{"formula": "SnScSbTe4", "sg": "R3m", "xc": "HSEsol", "calculated minimum direct energy gap [eV]": 0.678}
{"formula": "α-GeSe", "xc": "LDA", "calculated minimum direct energy gap [eV]": 0.805, "observed": "smallest direct gap 1.21 eV (orthorhombic layered, 300 K, photoreflectance)"}
{"formula": "Ga2InAsSb2(11-20) surface", "sg": "P3m1", "case": "8.8 Å thick film", "xc": "PBEsol+D3(BJ)", "calculated minimum direct energy gap [eV]": 0.740}
{"formula": "columbite-type SnO2(001) surface", "case": "7.9 Å thick film", "xc": "LDA", "calculated minimum direct energy gap [eV]": 0.547, "observed": "SnO2 (Pbcn): band gap 3.74 eV (film, optical transmission)"}
{"formula": "Sn2ZrHfS8", "sg": "Pm", "case": "ultrathin sheet, 2-layer slab", "xc": "HSE06@PBE", "calculated minimum direct energy gap [eV]": 2.575}
{"formula": "InAlO3", "sg": "R3c", "xc": "HSE06@PBE", "calculated minimum direct energy gap [eV]": 4.032}
{"formula": "BaGeF6", "sg": "R-3m", "case": "(11-20) surface, 11.2 Å film", "xc": "GGA-PBE", "calculated minimum direct energy gap [eV]": 5.518}
{"formula": "BeZnO2", "sg": "P3m1", "xc": "HSE", "calculated minimum direct energy gap [eV]": 3.889}
{"formula": "NaSbTe2", "sg": "P3m1", "case": "(11-20) surface, 10.4 Å film", "xc": "HSE06@PBE", "remark": "doubtful: the cells may differ in a second way, such as a distortion that only some of them made, so their differences needn't come from the stated change", "calculated minimum direct energy gap [eV]": 1.139, "observed": "bulk NaSbTe2 (alloy, Fm-3m): band gap 0.47 eV"}
{"formula": "tetragonal HfO2(100) surface", "case": "5.3 Å thick film", "xc": "HSE06@PBE", "calculated minimum direct energy gap [eV]": 4.247, "observed": "bulk HfO2 (monoclinic, P21/c): smallest direct gap 5.61 eV (powder, 300 K, diffuse reflectance)"}
{"formula": "Sb4S3Se3", "sg": "Pmn21", "case": "ultrathin sheet, 1-layer-thick film", "xc": "r²SCAN+D3(BJ)", "calculated minimum direct energy gap [eV]": 1.520, "observed": "Sb4S3Se3 (alloy, Pnma): band gap 1.33 eV (nanostructure, optical absorption)"}
{"formula": "rock-salt BaTe", "sg": "Fm-3m", "case": "(110) surface, 12.3 Å film", "xc": "PBE+rVV10L", "calculated minimum direct energy gap [eV]": 1.181}
{"formula": "Ge3C(11-20) surface", "sg": "P63mc", "case": "9.1 Å thick film", "xc": "GGA-PBEsol", "calculated minimum direct energy gap [eV]": 0.206}
{"formula": "cubic Ag2O", "sg": "Pn-3m", "case": "(111) surface, 10.9 Å film", "xc": "HSE", "calculated minimum direct energy gap [eV]": 1.496, "observed": "bulk Ag2O (Pn-3m): band gap 1.4 eV"}
{"formula": "Si5C3Ge2", "sg": "C2", "xc": "LDA", "calculated minimum direct energy gap [eV]": 0.519}
{"formula": "SnMg2SiN4(100) surface", "sg": "I-4", "case": "11.8 Å thick film", "xc": "r²SCAN+D3(BJ)", "calculated minimum direct energy gap [eV]": 0.254}